Calculated properties

* tetragonal BiSnNa$_{2}$(111) in P4/mmm: r2SCAN+rVV10 work function 3.39 eV
* Mg2Mn2Nb2O9 in P-3c1: HSE06 largest atomic moment 4.20 μB, magnetisation 0.00 T, lead of parallel spins over the best other order -39 meV per magnetic atom
* tetragonal BiNd$_{2}$ in I4/mmm: r2SCAN+rVV10 (remark: 4f moments left out) largest atomic moment 0.25 μB, magnetisation 0.10 T, size of the spin polarisation at Fermi level 34 %, lead of parallel spins over the best other order 7 meV per magnetic atom
* tetragonal NbTa$_{2}$B$_{2}$(301) in P4/mbm: r2SCAN work function 4.09 eV
* orthorhombic barium metavanadate (BaV$_{2}$O$_{6}$) in C222, (001) surface plane: the study of adsorption in HSE06 (starting from r2SCAN's structures) adsorption energy of OH by HSE06 2.26 eV
* EuZn2Sn2 in P4/nmm, (103) surface: r2SCAN+rVV10 work function 4.12 eV
* orthorhombic TiGeO$_{4}$ in Cmmm: r2SCAN+rVV10 density 5.19 g/cm³, energy above competing phases 12 meV/atom, cohesive energy 6.00 eV/atom
* K16Na16(TeSeO2)(TeO3)15 in P1: HSE06 theoretical band gap with spin-orbit coupling 4.28 eV
* HgZnGe2As4 in I-4: the study of doping limits (r2SCAN+rVV10, against HSE06's band edges) n-type doping limit below the conduction-band bottom -0.34 eV, p-type doping limit above the valence-band top -0.01 eV, lower doping limit -0.34 eV
* orthorhombic ordered Mg$_{0.5}$Zn$_{0.5}$O in Pmc2$_{1}$: HSE06 theoretical least direct gap 3.86 eV [observed: Mg0.5Zn0.5O (alloy, P63mc): band gap = 4.5 eV (film)]
* rhombohedral Al$_{3}$Co$_{3}$Si in R$\bar{3}$m: r2SCAN shear modulus 103 GPa, Young's modulus 258 GPa
* orthorhombic BeTi$_{4}$N$_{2}$(130) in Cmcm: the study of adsorption in HSE06+D4 (starting from r2SCAN's structures) adsorption energy of Cl by HSE06+D4 -2.96 eV
* tetragonal ZnIr$_{2}$B$_{2}$(103) in I4/mmm: the study of adsorption in HSE06+D4 (starting from r2SCAN's structures) adsorption energy of H by HSE06+D4 -0.60 eV, adsorption energy of S by HSE06+D4 -1.83 eV, adsorption energy of H less that of S by HSE06+D4 1.23 eV
* monoclinic CdSbO$_{2}$F in P2$_{1}$/m: r2SCAN+rVV10 theoretical band gap 2.55 eV
* orthorhombic V$_{3}$In$_{12}$NiO$_{28}$ in Imm2: r2SCAN volume 11.8 Å³ per atom
* orthorhombic Mn$_{2}$Sc in Cmcm: r2SCAN largest atomic moment 3.37 μB, magnetisation 0.01 T, size of the spin polarisation at Fermi level 25 %
* monoclinic Ga$_{3}$Co$_{7}$ in C2/m: r2SCAN density 8.93 g/cm³, energy above competing phases 4 meV/atom, cohesive energy 4.27 eV/atom, states at Fermi level 0.48 per eV per atom
* ZrPd2Cu in I4/mmm, neutral Cu vacancy, Cu-rich: r2SCAN formation energy 1.15 eV
* NbIrSi in P-62m, no spin: r2SCAN density 11.68 g/cm³, cohesive energy 6.90 eV/atom, states at Fermi level 0.752 per eV per atom
* Mg8HgCd23Se32 in P-42m: HSEsol volume 27.5 Å³ per atom
* tetragonal Mo$_{2}$PrSi$_{2}$C(001) in P4/mmm: r2SCAN adsorption energy of O by r2SCAN -1.99 eV, adsorption energy of N by r2SCAN -1.00 eV, adsorption energy of N less that of O by r2SCAN 0.995 eV
* monoclinic HgAg$_{2}$SiTe$_{2}$S$_{2}$ in C2: r2SCAN with spin-orbit coupling spin splitting at the conduction edge in r2SCAN 0.000 meV, linear coefficient of the conduction edge's spin splitting in r2SCAN 0.16 eV Å, share of Rashba's pattern in the conduction edge's spins in r2SCAN 58 %, share of the conduction edge's spins on one axis in r2SCAN 84 %, overall share of the conduction edge's spins on one axis in r2SCAN 84 %, valley splitting of the valence edge in r2SCAN 0.000 meV
* monoclinic HgPbAg$_{2}$Te$_{3}$S(11$\bar{1}$) in Cm: r2SCAN+rVV10 surface energy 0.28 J/m²
* brownmillerite In$_{2}$Sr$_{2}$O$_{5}$(010): r2SCAN (remark: may be polar) surface energy 1.63 J/m²